Simulation summary

formula & space group & case & functional & remark & result & expt. \\
\hline
In₃Al₂N₄As & R3m & - & PBEsol & doubtful & density of states within about 0.2 eV of the Fermi energy 0.054 states/eV per atom & - \\
Sc₂TiC₂ & C2/c & at the lattice parameters of Sc₂VC₂ & PBEsol & - & density of states within about 0.2 eV of the Fermi energy 0.589 states/eV per atom & - \\
ordered In₀.₅Ga₀.₅Sb & R3m & - & LDA & - & density of states within about 0.2 eV of the Fermi energy 0.043 states/eV per atom & - \\
ScPt₂In & Fm3̄m & - & HSE06 & - & density of states within about 0.2 eV of the Fermi energy 0.329 states/eV per atom; mean magnitude of the group velocity on the Fermi surface 9.791 10⁵ m/s & - \\
V5RuSi2 & P-4m2 & - & r2SCAN & - & density of states within about 0.2 eV of the Fermi energy 0.479 states/eV per atom & - \\
RhNiCuIn & F4̄3m & - & HSE06 & - & density of states within about 0.2 eV of the Fermi energy 0.180 states/eV per atom; mean magnitude of the group velocity on the Fermi surface 9.316 10⁵ m/s & - \\
ZnTl2 & I4/mcm & - & vdW-DF-cx & - & density of states within about 0.2 eV of the Fermi energy 0.427 states/eV per atom & - \\
TaRu₅ & Cmmm & - & r2SCAN & - & density of states within about 0.2 eV of the Fermi energy 0.940 states/eV per atom & - \\
HfRe & Pm-3m & on the lattice of TiRe & PBEsol & - & density of states within about 0.2 eV of the Fermi energy 0.514 states/eV per atom; mean magnitude of the group velocity on the Fermi surface 9.436 10⁵ m/s; isotropically averaged Drude plasma energy 9.293 eV; mean ρ0 × λ over crystal directions 5.645 10⁻¹⁶ Ω m² & - \\
Au₂InSn & R3m & - & TM & - & density of states within about 0.2 eV of the Fermi energy 0.390 states/eV per atom & - \\
InTlBi₂ & I4̄2d & - & PBEsol+D3(BJ) & - & density of states within about 0.2 eV of the Fermi energy 0.180 states/eV per atom & - \\
TiNiSb & F4̄3m & - & MS1 & - & density of states within about 0.2 eV of the Fermi energy 0.811 states/eV per atom; mean magnitude of the group velocity on the Fermi surface 3.147 10⁵ m/s & - \\
MgY₂Al & Fm3̄m & - & HSE06 & - & density of states within about 0.2 eV of the Fermi energy 0.416 states/eV per atom; mean magnitude of the group velocity on the Fermi surface 5.069 10⁵ m/s & - \\
HfNb₂Si₂C₅ & R3m & - & PBEsol & doubtful: the average over energy may be far from the value at the Fermi level itself, and can even change the other way & density of states within about 0.2 eV of the Fermi energy 0.369 states/eV per atom & - \\
Mg₂RhAu₄ & I4/mmm & - & LDA (VWN) & - & density of states within about 0.2 eV of the Fermi energy 0.342 states/eV per atom & - \\
In2ZrTi & P4mm & - & HSE06 & - & density of states within about 0.2 eV of the Fermi energy 0.546 states/eV per atom; mean magnitude of the group velocity on the Fermi surface 4.501 10⁵ m/s & - \\
VNb₂CN₂ & I4/mmm & - & r2SCAN-L & - & density of states within about 0.2 eV of the Fermi energy 0.544 states/eV per atom & - \\
Hf2TaCN & R3m & - & SCAN+rVV10 & - & density of states within about 0.2 eV of the Fermi energy 0.201 states/eV per atom & - \\
Pb₅Si₂C & Cmm2 & - & optB88-vdW & - & density of states within about 0.2 eV of the Fermi energy 0.495 states/eV per atom & - \\
LaMg₂Zn₂ & C2/m & - & WC & - & density of states within about 0.2 eV of the Fermi energy 0.636 states/eV per atom; isotropically averaged Drude plasma energy 4.108 eV; mean ρ0 × λ over crystal directions 16.23 10⁻¹⁶ Ω m² & - \\
Pb₂Fe₂OS₂F₂ & I4/mmm & at p = 4 GPa & LDA & - & density of states within about 0.2 eV of the Fermi energy 0.419 states/eV per atom; spin polarization around the Fermi energy -59.62 %; largest atomic spin magnetic moment 3.437 Bohr magnetons & - \\
NbAuAl₂ & P4/mmm & - & LDA & - & density of states within about 0.2 eV of the Fermi energy 0.368 states/eV per atom; mean magnitude of the group velocity on the Fermi surface 5.054 10⁵ m/s & - \\
TiPt₃ & I4/mmm & - & PBEsol+SOC & - & density of states within about 0.2 eV of the Fermi energy 0.635 states/eV per atom & - \\
ordered Ta₀.₅Nb₀.₅Mo₄ & Cmmm & (001) biaxial strain, ε = +1% & r2SCAN+SOC & doubtful & density of states within about 0.2 eV of the Fermi energy 0.455 states/eV per atom & - \\
Y₂Pt₆B & Fm3̄m & at the lattice parameters of Y₂Ni₆B & r2SCAN+rVV10 & - & density of states within about 0.2 eV of the Fermi energy 0.623 states/eV per atom & - \\
TaRhCoZn & I4̄m2 & at p = 20 GPa & LDA & - & density of states within about 0.2 eV of the Fermi energy 0.345 states/eV per atom; mean magnitude of the group velocity on the Fermi surface 5.406 10⁵ m/s & - \\
YRh2B2 & Fddd & - & LAK & - & density of states within about 0.2 eV of the Fermi energy 0.391 states/eV per atom & - \\
PtCuAgSb & F4̄3m & - & AM05 & - & density of states within about 0.2 eV of the Fermi energy 0.312 states/eV per atom; mean magnitude of the group velocity on the Fermi surface 6.874 10⁵ m/s & - \\
Ru2RhAl3 & Cmmm & - & BLYP & - & density of states within about 0.2 eV of the Fermi energy 0.680 states/eV per atom & - \\
MgPdTe & F-43m & - & PBEsol & - & density of states within about 0.2 eV of the Fermi energy 0.090 states/eV per atom; Hill shear modulus 25.79 GPa; E_Hill 70.28 GPa; elastic constant C11 110.4 GPa; elastic constant C12 72.50 GPa; elastic constant C44 31.70 GPa & - \\
D03 Fe₃Ge & - & uniaxial [111] strain of +1.2% & BEEF-vdW & - & density of states within about 0.2 eV of the Fermi energy 0.860 states/eV per atom; mean magnitude of the group velocity on the Fermi surface 3.236 10⁵ m/s; spin polarization around the Fermi energy -28.05 %; largest atomic spin magnetic moment 2.534 Bohr magnetons; elastic strain energy 1.480 meV atom⁻¹; σ_uniaxial (tensile > 0) 3.357 GPa & unstrained Fe3Ge (Pm-3m): ordered moment = 2.2 μB (for Fe, by magnetisation measurements) \\
ordered Ge₁.₅Sn₁.₅C & R3m & - & PBEsol & - & density of states within about 0.2 eV of the Fermi energy 0.210 states/eV per atom & - \\